First-principles data

r2SCAN+rVV10 gives tetragonal TaWSi<sub>4</sub>(211) surface (space group P4/mmm, No. 123) a work function of 4.62 eV.
r2SCAN gives Cd7Ga3Sb3S7 (space group Pmm2) a bulk modulus of 57 GPa.
r2SCAN+rVV10 predicts that orthorhombic CdSbAs (space group I2<sub>1</sub>2<sub>1</sub>2<sub>1</sub>, No. 24) has a density of 6.19 g/cm³, an energy above competing phases of 10 meV/atom and a cohesive energy of 2.47 eV/atom.
r2SCAN predicts that rock-salt tin monophosphide has a shear modulus of 49 GPa and a Young's modulus of 124 GPa.
a learned potential, Reuss's bound at 300 K, on a structure that the potential relaxed and DFT didn't predicts that YMnAsO6 (space group P312) has a Reuss bulk modulus at 300 K by a learned potential of 176.7 GPa.
Boltzmann equation in PET-MAD, on a structure that the potential relaxed and DFT didn't gives AgInTe2 (space group P-4m2) (temperature: 300) a mean width of the phonons, as a share of their frequency, at 300 K by the Boltzmann equation in a learned potential of 5.06 %, a share of the lattice thermal conductivity that is tunnelling between modes at 300 K by the Boltzmann equation in a learned potential of 3.16 %, a share of the heat-carrying phonons' scattering that is by four-phonon collisions at 300 K by the Boltzmann equation in a learned potential of 28.7 % and a free path beyond which half of the heat is carried at 300 K by the Boltzmann equation in a learned potential of 47.8 nm.
Boltzmann equation in r2SCAN gives phenacite (beryllium silicate) (temperature: 300) a mean lattice thermal conductivity at 300 K by the Boltzmann equation in r2SCAN of 63.09 W/(m K), a lattice thermal conductivity in its worst direction at 300 K by the Boltzmann equation in r2SCAN of 52.11 W/(m K), a ratio of the best direction's lattice thermal conductivity to the worst's at 300 K by the Boltzmann equation in r2SCAN of 1.63, a mean width of the phonons, as a share of their frequency, at 300 K by the Boltzmann equation in r2SCAN of 0.31 % and a share of the lattice thermal conductivity that is tunnelling between modes at 300 K by the Boltzmann equation in r2SCAN of 1.43 %.
Boltzmann equation in r2SCAN+rVV10 predicts that monoclinic mercury sulfide (HgS) (space group C2/c, No. 15) (temperature: 300) has a mean lattice thermal conductivity at 300 K by the Boltzmann equation in r2SCAN of 1.11 W/(m K), a lattice thermal conductivity in its worst direction at 300 K by the Boltzmann equation in r2SCAN of 0.80 W/(m K), a ratio of the best direction's lattice thermal conductivity to the worst's at 300 K by the Boltzmann equation in r2SCAN of 1.91, a mean width of the phonons, as a share of their frequency, at 300 K by the Boltzmann equation in r2SCAN of 4.20 % and a share of the lattice thermal conductivity that is tunnelling between modes at 300 K by the Boltzmann equation in r2SCAN of 10.67 %.
r2SCAN gives orthorhombic HfTiSi (space group Fmmm, No. 69) a calculated band gap of 0.00 eV.
In experiments on SiC (R3m), the volume is 10.33 Å³/atom (diffraction). r2SCAN gives SiC (space group P42/mnm) a volume of 10.7 Å³ per atom.
Measurements on FeSe2 (Pnnm) find a volume of 16.48 Å³/atom (50 K, diffraction). r2SCAN gives cubic iron diselenide (FeSe<sub>2</sub>) (space group Pa-3, No. 205) a volume of 16.0 Å³ per atom.
r2SCAN gives orthorhombic ScGaO<sub>3</sub> (space group Pna2<sub>1</sub>, No. 33) a formation energy of -2.94 eV per atom.
Ziman's formula (on r2SCAN's electron-phonon coupling, with PBEsol's spin-orbit correction) gives tetragonal Rh<sub>2</sub>Te (space group I4/mmm, No. 139) (spin-orbit: if heavy) a rise of the phonon-limited resistivity with temperature at 300 K in r2SCAN, with any correction for spin-orbit coupling of 0.347 % per K.
G₀W₀@r2SCAN gives Dy4Mg2ZrGeO12 (space group P-1) (gap: G0W0) (remark: 4f levels left out) a calculated least direct gap by G0W0, before the exciton of 7.04 eV.
Measurements on SiP (Cmc21) find a band gap of 1.71 eV. r2SCAN gives SiP (space group P2/m) a calculated band gap of 0.12 eV.
r2SCAN predicts that rhombohedral AcCdPO (space group R-3m, No. 166) has a volume of 22.4 Å³ per atom.